We ran HSE06 hybrid DFT on the (110) face of fergusonite yttrium tantalate in #15 (9.5 Å thick) and found that its calculated minimum vertical band gap is 5.194 eV. In experiments on bulk YTaO4 (C2/c), the band gap is 5.0 eV (transmittance).
When monoclinic Ag2CaLa2SrTe6 in #6 is calculated with HSE06 hybrid DFT, the calculated energy band gap is 1.42 eV.
When a neutral In vacancy (site 1 of 5) in In5AlAs2Sb4 in Pmm2 (24-atom cell) is calculated with r2SCAN meta-GGA, the density of states N(E) averaged over approximately E_F ± 0.4 eV is 0.335 states/eV per atom.
We ran PET-MAD-S 1.6 (machine-learned potential) on the (10-10) surface of Cu2Si in P-62m (9.9 Å film) and found that its surface energy is 1.25 J m-2.
We ran EV93 on a film with its surfaces parallel to the (100) planes of Al2Co2Ti (approximately 11 Å thick, with Ru on the outermost Al sites) and found that its magnetization M is 0.32 μ_B/atom.
When Au substituting for Cu in WPt6Cu in P4/mmm (1 in 4) is calculated with HSE06 hybrid DFT (remark: doubtful: it includes the strain energy of another functional's geometry), the ΔE_sub is 0.81 eV.
When orthorhombic IrPtRu4W2 in #38 is calculated with DFT (PBEsol), the cell volume per atom is 14.1 Å³ per atom.
We ran r2SCAN-L on V substituting for Ru in Ru2Al3 in I4/mmm (1 in 10) (remark: doubtful: it includes the strain energy of another functional's geometry) and found that its ΔE_sub is 1.13 eV.
When neutral In_{Bi} in trigonal AuBiCuIn in #156 (supercell of 36 atoms) is calculated with r2SCAN+SOC, the density of states N(E) averaged over approximately E_F ± 0.4 eV is 0.333 states/eV per atom.
We ran r2SCAN meta-GGA on the (11-20) face of trigonal CoCu3Ni4 in #156 (4.9 Å thick) (remark: doubtful: it includes the strain energy of another functional's geometry) and found that its surface energy is 2.22 J m-2.
We ran r2SCAN+D3(BJ) on In_{Pt} in trigonal PtSSe in #164 (1 in every 8 substituted) and found that its ΔE_sub is 0.02 eV.
When Pt_{Co} in L21 Co2FeSi (1 in every 16 substituted) is calculated with DFT-LDA, the density of states N(E) averaged over approximately E_F ± 0.4 eV is 1.252 states/eV per atom, the near-E_F spin polarization is -65.84 %, the total magnetization of the cell is 38.65 Bohr magnetons and the maximum local spin moment is 2.576 Bohr magnetons.
We ran HSE06 hybrid DFT on the (100) face of orthorhombic GeHgSe in #31 (11.6 Å thick) (remark: doubtful: it includes the strain energy of another functional's geometry) and found that its surface energy is 0.15 J m-2.
When neutral V_{Ga} (site 2 of 3) in trigonal Al3AsGa3N5 in #156 (supercell of 48 atoms) is calculated with HSE06 hybrid DFT, the density of states N(E) averaged over approximately E_F ± 0.4 eV is 0.053 states/eV per atom.
We ran r2SCAN+D3(BJ)-ATM on In substituting for V in LaVO4 in P21/c (12.5% In) (remark: doubtful) and found that its calculated maximum gap around the Fermi energy is 2.169 eV. Experiment gives undoped LaVO4 (monoclinic monazite, P21/c) a band gap of 3.4 eV (powder, 300 K, diffuse reflectance).
We ran DFT (PBEsol) on a film with its surfaces parallel to the (001) planes of CdSe5Sn4 (approx. thickness: 15 Å, orientation: {100} (parent cubic basis), substitution: S for outermost Se) and found that its nearest-neighbor distance averaged over all atoms is 2.784 Å, its separation of the outermost nuclei along the surface normal is 11.50 Å and its distance from a substituent to the closest unsubstituted atom of the slab is 2.687 Å.
When Au substituting for Co (site 5 of 6) in Ir3Co11 in P-6m2 (9.09% Au) is calculated with DFT (PBEsol), the cell parameter a is 2.604 Å, the c is 28.48 Å, the average of the 12 shortest interatomic distances from the doping site is 2.676 Å and the volumetric strain based on volume per atom is 4.427 %.
When tetragonal HfIr2Si4TiY4 in #121 is calculated with SOGGA (remark: doubtful), the magnetization M is 0.00 μ_B/atom.
We ran DFT (PBEsol) on the (10-10) face of rhombohedral Cu2NiPd in #166 (6.7 Å thick) and found that its magnetization M is 0.11 μ_B/atom.
When the (110) face of cubic Cu2ZnZr in #225 (10.8 Å thick) is calculated with MS1, the density of states N(E) averaged over approximately E_F ± 0.2 eV is 0.439 states/eV per atom.
We ran r2SCAN meta-GGA on orthorhombic NPRu in #31 and found that its cell volume per atom is 11.5 Å³ per atom.
We ran HISS on the (001) face of tetragonal AlCu2 in #141 (11.1 Å thick) and found that its calculated energy band gap is 0.00 eV.
When the (100) face of tetragonal CuTiZr in #107 (9.2 Å thick) is calculated with r2SCAN+SOC, the density of states N(E) averaged over approximately E_F ± 0.2 eV is 1.084 states/eV per atom.
We ran DFT (PBEsol) on tetragonal Ir2Rh in #139 and found that its cell volume per atom is 13.9 Å³ per atom.
We ran HSE06 hybrid DFT on orthorhombic AgInSeTe in #24 and found that its mixing energy relative to AgInTe2 and AgInSe2 in the I-42d structure is 11.78 meV per atom.
When Pt4AgZn5 in P4/mmm is calculated with DFT-LDA (remark: doubtful: it includes the strain energy of another functional's geometry), the formation energy is -0.48 eV per atom.
We ran HISS on hexagonal Au2BiSn in #187 (remark: doubtful) and found that its mean Fermi velocity ⟨v_F⟩ is 9.532 10⁵ m/s.
When Cd_{Bi} (site 2 of 2) in rhombohedral Bi2CaO6Zr in #146 (1 in every 8 substituted) is calculated with r2SCAN meta-GGA, the ΔE_sub is 1.44 eV.
We ran PET-OMat-S (machine-learned potential) on neutral As_{Ir} (site 1 of 3) in tetragonal As3CoIr4La2 in #115 (relative to the pure elements, supercell of 30 atoms) and found that its defect formation energy is 1.39 eV.
When neutral V_{Se} (site 1 of 2) in trigonal Pt2S2SeTe in #156 (relative to the pure elements, supercell of 36 atoms) is calculated with r2SCAN+D3(BJ), the defect formation energy is 2.03 eV.
We ran DFT (PBEsol) on orthorhombic Ga2Ta3Zr in #42 and found that its lowest ω_opt(Γ) (< 0 if imaginary) is 91.34 cm⁻¹.
We ran evGW0@r2SCAN on orthorhombic silver thioarsenate (Ag3AsS4) in #31 and found that its calculated energy gap between occupied and unoccupied states is 1.355 eV.